Simulation summary

r²SCAN run on ZrTiV10 in No. 12 (remark: doubtful: the cell and its end members may not have kept one structure) finished: energy of mixing ΔE_mix (reference states: TiV5 and ZrV5, both in space group Cmmm) = 3.467 meV atom⁻¹
GGA-PBEsol run on CaRhN in No. 131 finished: bulk elastic modulus = 109 GPa
rVV10 run on InTe in No. 166 finished: lowest zone-centre optic mode frequency (negative when imaginary) = 32.18 1/cm
HSE06 run on LaAgOSe in No. 129 finished: unit-cell parameter a = 4.129 angstrom, lattice constant c = 9.398 angstrom, density ρ = 7.083 g cm⁻³, average nearest-neighbor distance = 2.575 angstrom [lab value: a = 4.125, c = 9.3 Å]